DFT results

PET-OMat-S (machine-learned potential) gives AlTaTi (space group P6₃/mmc) a cell volume per atom of 16.7 Å³/atom. r2SCAN gives LaRuGe3 (space group I4mm) a cell volume per atom of 20.0 Å³/atom. CHGNet 0.3.0 (machine-learned potential) predicts that GaTi₃ (space group Pmmn) has a cell volume per atom of 16.4 Å³/atom. In the lab, GaTi3 (P63/mmc) shows a volume of 16.54 Å³/atom (diffraction). PBEsol predicts that ordered Cd₀.₂₅Hg₀.₂₅Zn₀.₅Se (space group Cm) has a cell volume per atom of 25.4 Å³/atom. HSE06 predicts that HfCu₂SSe₂ (space group C2/m) has a cell volume per atom of 20.6 Å³/atom. HSE06+D3 predicts that Bi₅AsSb₂Se₄Te₈ (space group Pm) has a cell volume per atom of 31.4 Å³/atom. MACE-MPA-0 (machine-learned potential) gives CoIrIn4 (space group I422) a cell volume per atom of 19.8 Å³/atom. HSE06 gives AlNi₃Nb₂ (space group P6₃/mmc) a cell volume per atom of 13.2 Å³/atom. HSE06+D3 gives BiSb5Se9 (space group P31m) a cell volume per atom of 28.1 Å³/atom. MACE-MPA-0+D3(BJ) (machine-learned potential) gives AlNbO4 (space group P2/c) a cell volume per atom of 10.3 Å³/atom. r2SCAN gives ZnMg₂BeS₄ (space group C2) a cell volume per atom of 19.5 Å³/atom. r2SCAN gives Sc2Ir3Zn (space group P-3m1) a cell volume per atom of 15.5 Å³/atom.